monoclinic BeMg₃Te₄ (space group Cm, #8) was studied in r²SCAN (remark: doubtful: two programs disagree under PBEsol), where its unit cell dimension a equals 14.72 Å.
Within GFN1-xTB (tight binding), SiGe (space group P3m1) (at 3 GPa) is found to have a frequency of the lowest Γ-point optical mode (negative values denote imaginary frequencies) of 47.13 cm-1.
Within r2SCAN+D3(BJ)-ATM, Mg2Zr3O8 (space group C2/m) (remark: doubtful: it includes the strain energy of another functional's geometry) is found to have an E_f of -3.35 eV/atom.
tetragonal ZnGa₂Se₄ (zinc gallium selenide) (space group I4̄2m, #121) (same cell size and shape as ZnIn₂Se₄) was studied in LC-ωPBE, where its calculated minimum direct energy gap equals 5.963 eV. Experimentally, unstrained ZnGa2Se4 (defective stannite, I-42m) has a band gap of 2.32 eV (single crystal, 298 K, optical absorption).
vanadium dioxide(R) ((110) in-plane biaxial strain of +1.5%) was studied in HSEsol (remark: doubtful: the result may have an error that comes from the set-up or the analysis), where its frequency of the lowest Γ-point optical mode (negative values denote imaginary frequencies) equals -243.2 cm-1.
tetragonal AlMgZr₂ (space group P4/mmm, #123) was studied in BEEF-vdW, where its atomic volume equals 21.0 Å³ per atom.
Within AM05, TaRhCoCu (space group F-43m) is found to have an E_f of -0.25 eV/atom.
Within HSE06+BSE, monoclinic Ga₄O₇Sr (space group C2/c, #15) is found to have a BSE refractive index at 589 nm of 1.834.
HgSnGaF6 (space group P3) was studied in rVV10, where its atomic volume equals 14.8 Å³ per atom.
Within r²SCAN, trigonal AuCdLaSb₂ (space group P3m1, #156) is found to have a frequency of the lowest Γ-point optical mode (negative values denote imaginary frequencies) of 47.49 cm-1.
Within HSE06, quaternary Heusler CoMnNiSn ((001) in-plane biaxial strain of +1%) (remark: without LO-TO splitting) is found to have a highest phonon wavenumber at q = 0 (without LO–TO splitting) of 227 cm-1.
monoclinic Ba₂Cu₂SSeTe (space group Cm, #8) was studied in r²SCAN, where its maximum zone-centre phonon frequency ω_max of the modelled cell equals 256.5 cm-1 and its formation energy referenced to the C2/m phases of Ba₂Cu₂SSe₂ and Ba₂Cu₂STe₂ equals 7.974 meV per atom.
Within HSE06+BSE, ZrSi5N8 (space group F-43m) is found to have a BSE refractive index at 589 nm of 2.507.
orthorhombic Au₃F₂S (space group Immm, #71) was studied in r2SCAN+D3(BJ)-ATM, where its DOS near EF (about ±0.2 eV) equals 0.220 states/eV per atom.
trigonal As₂BiY₃ (space group P3̄m1, #164) ((0001) in-plane biaxial strain of -0.8%) was studied in LDA, where its DOS near EF (about ±0.2 eV) equals 0.218 states/eV per atom.
HfSiO4 (space group I41/amd) (at 5 GPa) was studied in r²SCAN, where its atomic volume equals 10.5 Å³ per atom. Experiment gives HfSiO4 (I41/amd) at ambient pressure a volume of 10.73 Å³/atom (diffraction).
rhombohedral CdGeIn₄O₈ (space group R3m, #160) was studied in rMS-RPBEl, where its calculated bandgap equals 0.46 eV.
Within MACE-MPA-0 (machine-learned potential), tetragonal InN₄ScY₂ (space group P4/mmm, #123) (under biaxial strain of +3% in the (001) plane, other dimensions fixed) (remark: without LO-TO splitting) is found to have a highest phonon wavenumber at q = 0 (without LO–TO splitting) of 460 cm-1.
Within HISS, monoclinic Cu₄K₂LiNaSe₄ (space group C2/m, #12) is found to have a bulk elastic modulus of 41 GPa.
Within SevenNet-l3i5 (machine-learned potential), HfRh2Ni (space group P4/mmm) (remark: without LO-TO splitting) is found to have a highest phonon wavenumber at q = 0 (without LO–TO splitting) of 234 cm-1.
Within PET-OMat-S (machine-learned potential), tetragonal Be₂GeP₄Si (space group I4̄, #82) is found to have a GH of 65.31 GPa, an E_Hill of 156.6 GPa, a c11 of 149.1 GPa, a c12 of 54.46 GPa, a c13 of 54.66 GPa and a c33 of 153.5 GPa.
Within r2SCAN+rVV10, trigonal GeSSc₄Te₆ (space group P3̄m1, #164) is found to have an E_f of -1.24 eV/atom.
monoclinic AcInTe₂ (space group P2₁/m, #11) was studied in PBEsol (remark: without LO-TO splitting), where its highest phonon wavenumber at q = 0 (without LO–TO splitting) equals 149 cm-1.
orthorhombic ClIPb (space group Pnma, #62) was studied in GW (G0W0@r2SCAN), where its calculated bandgap equals 3.62 eV.